First-principles data

Experiment gives unstrained Gd2 Ge2 Mg1 (P4/mbm) a = 7.291, c = 4.283 Å (diffraction). With PBEsol, we obtain for Gd2 Ge2 Mg1 in P4/mbm, no. 127 (biaxial ε<sub>∥</sub> = +0.5%, (100) plane) a lattice constant c of 4.245 Å, a density of 7.189 g/cm³, a mean distance to the nearest neighbour of 2.762 Å, a shortest distance from Gd to its first shell of neighbours of 2.954 Å, a longest distance from Gd to its first shell of neighbours of 3.794 Å and a strain normal to the (100) plane of -0.367 %.

With PBE, we obtain for Mo1 N2 Zr1 in P-3m1, no. 164 an elastic constant C13 of 171.9 GPa, an elastic constant C33 of 657.3 GPa and an elastic constant C44 of 209.1 GPa.

With HSE06@PBE, we obtain for In1 O6 Pb2 Sb1 in P4/mmm, no. 123 a calculated smallest direct gap of 2.698 eV.

Calculations on 2H-Au with PBEsol (remark: without LO-TO splitting) yield a highest zone-center phonon frequency of 147 cm-1.

Calculations on B4 Cr3 La1 O12 in R32, no. 155 with PBE+U yield a largest spin moment on one atom of 2.940 μB.

With SevenNet-0 (machine-learned potential), we obtain for Mo3 Ta1 W3 in Cm, no. 8 (biaxial ε<sub>∥</sub> = +1%, (001) plane) an energy relative to the unstrained cell of 2.356 meV/atom and a mean in-plane stress, positive in tension of 2.277 GPa.

Calculations on Ga2CS in P3m1 (+3% biaxial strain in the (0001) plane) with GW (G₀W₀@LDA) yield a calculated smallest direct gap of 1.438 eV.

With HSE06@PBE, we obtain for Ge in Cmcm, no. 63 (remark: doubtful: the step to a band edge, which was taken from another method's bands, may not hold here) a calculated band gap of 0.65 eV.

With PBE+D3, we obtain for Al1 Ga2 In1 O6 in R3, no. 146 (remark: doubtful: it includes the strain energy of another functional's geometry) a formation energy of -2.07 eV/atom.

Calculations on Mn1 Te2 Zn1 in Pmmm, no. 47 (biaxial ε<sub>∥</sub> = +2.25%, (010) plane) with revTPSS yield a density of states within about 0.4 eV of the Fermi level of 0.252 states/eV per atom and a largest spin moment on one atom of 4.091 μB.

Calculations on a free-standing 2D crystal of Ga1 In1 S2 (constrained to the InGaSe<sub>2</sub> lattice) with PBEsol (remark: doubtful) yield an electron affinity of 5.01 eV.

With PBEsol, we obtain for Co1 Ge1 Ni1 Si1 in Pmm2, no. 25 (remark: doubtful: the average over energy may be far from the value at the Fermi level itself, and can even change the other way) a density of states within about 0.2 eV of the Fermi level of 0.510 states/eV per atom.

With SevenNet-0 (machine-learned potential), we obtain for Co1 Cu1 in P-6m2, no. 187 a bulk modulus of 143 GPa.

Calculations on La1 Lu2 O6 Y1 in Pm, no. 6 (uniaxial [100] strain of +2%, laterally clamped) with r2SCAN yield a mean distance to the nearest neighbour of 2.246 Å and a shortest distance from Lu to its first shell of neighbours of 2.121 Å.

Calculations on Ge3 Si1 in P6<sub>3</sub>mc, no. 186 (biaxial ε<sub>∥</sub> = -1.6%, (0001) plane) with MACE-MPA-0 (machine-learned potential) yield a lowest optical phonon at the zone centre (negative if imaginary) of 57.67 cm⁻¹.

With r2SCAN+D3(BJ), we obtain for Pt2 Se6 Sn1 in P-3m1, no. 164 a formation energy of -0.44 eV/atom.

Calculations on C1 Mn2 O1 in P-6m2, no. 187 with PBE (remark: doubtful) yield a formation energy of -0.47 eV/atom.

Calculations on Ge8 S3 Se5 in C2/m, no. 12 with PBE yield a volume of 21.6 Å³/atom.

With MACE-MPA-0 (machine-learned potential), we obtain for Co1 Cu2 in I4/mmm, no. 139 (biaxial ε<sub>∥</sub> = -1%, (110) plane) a volume of 11.5 Å³/atom.

With PET-OMat-S (machine-learned potential), we obtain for Bi2 Ga5 Sb3 in R3m, no. 160 a volume of 31.5 Å³/atom.

Calculations on Ag1 Cu2 Sn1 in Fm-3m, no. 225 with LDA (VWN) yield a density of states within about 0.2 eV of the Fermi level of 0.227 states/eV per atom and a mean Fermi velocity of 11.53 10⁵ m/s.

Calculations on Mo2 S1 Te3 in Imm2, no. 44 (+1% biaxial (010) strain at constant perpendicular cell length) with HSE06 yield a calculated smallest direct gap of 0.866 eV.

With MACE-MPA-0 (machine-learned potential), we obtain for a free-standing 2D crystal of Al1 Cu1 I4 (+1% in-plane biaxial strain) a lowest optical phonon at the zone centre (negative if imaginary) of -31.97 cm⁻¹.

Calculations on In2PSb in C222 with PBE yield a density of states within about 0.2 eV of the Fermi level of 0.439 states/eV per atom and a mean Fermi velocity of 8.571 10⁵ m/s.

Calculations on MgAu2SiS4 in Pmn21 with PET-OMat-S (machine-learned potential) yield a volume of 23.4 Å³/atom.

With MACE-MPA-0 (machine-learned potential), we obtain for Pb2ZrTiO4S2 in I4mm a volume of 18.5 Å³/atom.

With PBE+D3(BJ), we obtain for S1 Se3 W2 in Pmn2<sub>1</sub>, no. 31 (biaxial ε<sub>∥</sub> = -2.25%, (001) plane) (remark: without LO-TO splitting) a highest zone-center phonon frequency of 400 cm-1.

With AM05, we obtain for ZrSiC2 in P63mc a hole mass (harmonic mean over directions) of 0.692 m_e.

With LDA, we obtain for Ga2 Sb2 Se3 Te3 in C2/m, no. 12 a formation energy of -0.18 eV/atom.

With GFN1-xTB (tight binding), we obtain for C5 Si4 Sn1 in R3m, no. 160 a calculated band gap of 1.97 eV.

With PBEsol+D3(BJ), we obtain for Hg3 Mg2 S1 Te4 in Cm, no. 8 (remark: doubtful: it includes the strain energy of another functional's geometry) a formation energy of -0.39 eV/atom.

With PBEsol, we obtain for Ag2 Cu1 Sn1 in Pmm2, no. 25 (+2% uniaxial strain parallel to [010]) a longest distance from Cu to its first shell of neighbours of 3.003 Å and a mean transverse strain of -0.760 %.